DFT results

| compound | space group | system | functional | remark | result | measured |
|---|---|---|---|---|---|---|
| ilmenite CdSnO<sub>3</sub> | No. 148 | +2% uniaxial strain along [11-20] | r2SCAN | - | calculated smallest direct gap 1.812 eV | unstrained CdSnO3 (ilmenite, R-3): band gap = 3.07 eV |
| β-GaS | No. 194 | - | LC-ωPBE | - | calculated smallest direct gap 7.720 eV | smallest direct gap = 2.92 eV (modulated reflectance at room temperature) |
| Sc<sub>2</sub>In<sub>2</sub>P<sub>3</sub>F<sub>3</sub> | No. 5 | +3% uniaxial strain along [010] | evGW0@r²SCAN | - | calculated smallest direct gap 1.754 eV | - |
| Ba<sub>5</sub>SnS<sub>6</sub> | No. 12 | -1.5% biaxial strain in the (100) plane | PBEsol | - | calculated smallest direct gap 1.851 eV | - |
| C14H4Te12 | P-1 | - | HSEsol+SOC | - | calculated smallest direct gap 1.080 eV | - |
| NaMnPO<sub>5</sub> | No. 2 | - | PBEsol | - | calculated smallest direct gap 0.771 eV | - |
| skippenite (Bi<sub>2</sub>Se<sub>2</sub>Te) | No. 166 | +3.6% uniaxial strain along [0001] | LDA | - | calculated smallest direct gap 0.908 eV | unstrained Bi2Se2Te (alloy, R-3m): band gap = 0.25 eV (ARPES at 10-80 K) |
| antiperovskite Ca<sub>3</sub>SnO | - | - | HSE12s | - | calculated smallest direct gap 0.399 eV | - |
| C<sub>14</sub>H<sub>18</sub>Br<sub>2</sub>At<sub>2</sub>N<sub>2</sub> | No. 2 | -0.75% uniaxial strain along [100] | PBEsol | doubtful: the cell isn't fully relaxed | calculated smallest direct gap 2.432 eV | - |
| monoclinic AlNbO<sub>4</sub> | No. 12 | - | PBE0@PBE | - | calculated smallest direct gap 6.497 eV | - |
| C<sub>5</sub>RuSe<sub>5</sub> | No. 15 | at 2 GPa | HSE06 | - | calculated smallest direct gap 1.617 eV; hole mass (harmonic mean over directions) 0.877 m_e | - |
| Cd<sub>3</sub>Mg<sub>2</sub>Se<sub>4</sub>Te | No. 44 | - | PBE0-1/3 | - | calculated smallest direct gap 2.855 eV | - |
| Zn<sub>2</sub>SiO<sub>4</sub> phase II | - | -1% uniaxial strain along [001] | HSE06@PBE | - | calculated smallest direct gap 4.758 eV | unstrained Zn2SiO4 (willemite, R-3): band gap = 5.4 eV |
| SrHOCl | No. 186 | +2.25% biaxial strain in the (11-20) plane | mBJ | - | calculated smallest direct gap 7.568 eV | - |
| BiSbO<sub>4</sub> | No. 36 | - | WC | - | calculated smallest direct gap 2.849 eV | - |
| TiW<sub>2</sub>S<sub>8</sub> | No. 164 | - | PBE0 | - | calculated smallest direct gap 1.393 eV | - |
| Y<sub>6</sub>ScAlN<sub>8</sub> | No. 10 | - | WC | doubtful: the gap is so narrow that the bands may be crossed or inverted | calculated smallest direct gap 0.155 eV | - |
| MgK<sub>2</sub>SnS<sub>4</sub> | No. 111 | on the lattice of MgAg2SnS4 | r²SCAN0 | - | calculated smallest direct gap 3.797 eV | - |
| C<sub>2</sub>H<sub>5</sub>N<sub>11</sub>O<sub>2</sub> | No. 2 | at 1.5 GPa | HSE06+D3 | - | calculated smallest direct gap 3.206 eV | - |
| Ba2UPbO6 | Fm-3m | - | HSE06 | - | calculated smallest direct gap 2.724 eV; hole mass (harmonic mean over directions) 1.541 m_e | - |
| CaGaAsO | No. 186 | +2.25% shear strain between [0001] and [1-100] | HISS | - | calculated smallest direct gap 3.046 eV; hole mass (harmonic mean over directions) 0.240 m_e; energy relative to the unstrained cell 0.940 meV/atom; shear stress 0.705 GPa | - |
| γ-CsPbI<sub>3</sub> | No. 62 | -0.75% biaxial strain in the (001) plane | M06-SX | - | calculated smallest direct gap 3.551 eV | - |
| LiNbRuSi | No. 216 | - | GW (G0W0 from r²SCAN) | - | calculated smallest direct gap 1.837 eV | - |
| B<sub>2</sub>PAs | No. 8 | - | evGW0@r²SCAN | - | calculated smallest direct gap 2.124 eV | - |
| NbF<sub>5</sub> | No. 85 | at 4.5 GPa | vdW-DF | - | calculated smallest direct gap 4.537 eV | - |
| BeMg<sub>3</sub>S<sub>2</sub>Se<sub>2</sub> | No. 160 | -0.75% biaxial strain in the (10-10) plane | r2SCAN | - | calculated smallest direct gap 3.181 eV | - |
| Li<sub>9</sub>NTe<sub>3</sub> | No. 221 | - | WC | - | calculated smallest direct gap 1.837 eV | - |
| Sr<sub>4</sub>As<sub>2</sub>ClBr | No. 2 | at 1.5 GPa | HSE06 | - | calculated smallest direct gap 1.157 eV; hole mass (harmonic mean over directions) 0.367 m_e | - |
| N | No. 63 | at 4.5 GPa | r²SCAN+D3(BJ) | - | calculated smallest direct gap 6.856 eV | N2 (Pa-3): optical gap = 8.5 eV (film, 6 K, VUV absorption) |
| ZrNCl | P4/nmm | - | PBEsol | - | calculated smallest direct gap 2.297 eV | ZrNCl (R-3m): smallest direct gap = 3.4 eV (at an unstated temperature, by optical absorption) |
| AgInTe2 | I-42d | +1% biaxial strain in the (100) plane | HSEsol | - | calculated smallest direct gap 0.863 eV | unstrained AgInTe2 (I-42d): smallest direct gap = 1.12 eV (300 K, absorption) |
| BiF3 | Cmcm | - | DD-RSH-CAM | - | calculated smallest direct gap 8.102 eV; median energy of the optical transitions 11.68 eV | - |